crystal  symmetry  system  functional  remark  result  observed
cubic rubidium vanadium nitride RbVN₂  Fd3̄m  lattice fixed to that of CsVN₂  DFT (LDA)  -  calculated smallest direct gap 0.513 eV  -
trigonal lithium hexafluorohafnate  P3̄1m  P = 6 GPa  DFT-r2SCAN  -  calculated smallest direct gap 8.472 eV  -
Cu4Zn2SiGeS8  C2  +3% uniaxial strain along [010]  DFT-r2SCAN  -  calculated smallest direct gap 1.242 eV  -
trigonal silver lithium iridium hydride AgLi₂IrH₆  P3̄m1  -  DFT-HSE06  -  calculated smallest direct gap 3.829 eV  -
Au2TeBr6  R-3  -  RS-DDH  -  calculated smallest direct gap 2.209 eV  -
monoclinic hafnium trisulfide  P2₁/m  uniaxial strain ε = +1.5% along [100]  SCAN0  -  calculated smallest direct gap 2.878 eV  HfS3 (monoclinic ZrSe3-type, P21/m): smallest direct gap = 2.3 eV (nanostructure, UV-vis-NIR absorption)
tetragonal Li₂SrGeSe₄  I4̄2m  -  DFT-HSE06  -  calculated smallest direct gap 2.268 eV  -
Al7P6Sb  Cm  at 1 GPa  DFT-HSE06  -  calculated smallest direct gap 1.169 eV  -
monoclinic C₂P₂O₆S₂  C2/c  P = 6 GPa  HSE06+D3(BJ)  -  calculated smallest direct gap 2.765 eV; hole mass (harmonic mean over directions) 0.972 m_e  -
monoclinic C₁₈H₈N₄S₂  C2/m  P = 1 GPa  HSE06+D3(BJ)  -  calculated smallest direct gap 1.642 eV  -
Sb7O5F11  C2  -  GW (G0W0@HSE06)  -  calculated smallest direct gap 5.894 eV  -
orthorhombic Zr₂N₂BrI  Pmm2  -  HSE06+D3(BJ)  -  calculated smallest direct gap 2.357 eV  -
trigonal ordered CdSe₀.₅Te₀.₅  P3m1  (112̄0) biaxial strain, ε = +2%  DFT-HSE06  -  calculated smallest direct gap 0.842 eV; energy relative to the unstrained cell 4.965 meV/atom; mean in-plane stress, positive in tension 1.368 GPa  -
Ti3Ni3PtP4  Cm  -  evGW0@r2SCAN  -  calculated smallest direct gap 1.131 eV  -
trigonal lanthanum yttrium oxide  P3m1  -  GW (G0W0@PBE)  -  calculated smallest direct gap 6.289 eV  -
cubic cesium potassium yttrium bromide Cs₂KYBr₆  Fm3̄m  -  DFT-PBEsol  -  calculated smallest direct gap 4.298 eV  -
alpha-cadmium diphosphide  -  -  GLLB-SC  -  calculated smallest direct gap 2.672 eV  CdP2 (P43212): band gap = 2.06 eV (single crystal, 300 K)
BaSnF6  Fm-3m  -  PBEsol+D3(BJ)  -  calculated smallest direct gap 5.861 eV  -
orthorhombic TiSiC₂  Pmc2₁  -  DFT-HSE06  -  calculated smallest direct gap 1.483 eV  -
tetragonal BaCdAsF  P4/nmm  uniaxially strained by +1.5% along [001], zero transverse strain  DFT (LDA)  -  calculated smallest direct gap 1.008 eV  -
monoclinic C₄H₇N₃Te₂  P2₁/c  -  HSE06+D3  doubtful: the cells may differ in a second way, such as a distortion that only some of them made, so their differences needn't come from the stated change  calculated smallest direct gap 1.389 eV; hole mass (harmonic mean over directions) 1.145 m_e  -
trigonal ScGe₂BiTe₅  P3m1  (0001) biaxial strain, ε = -2%  r2SCAN+rVV10  -  calculated smallest direct gap 0.695 eV  -
monoclinic lead tin zinc sulfide PbSn₂ZnS₄  P2/m  lattice fixed to that of PbSn₂ZnSe₄  vdW-DF-C09  doubtful: the gap is so narrow that the bands may be crossed or inverted  calculated smallest direct gap 0.193 eV  -
trigonal SrAlGeH  P3m1  (101̄0) biaxial strain, ε = +1%  HSE06@PBE  -  calculated smallest direct gap 1.679 eV  -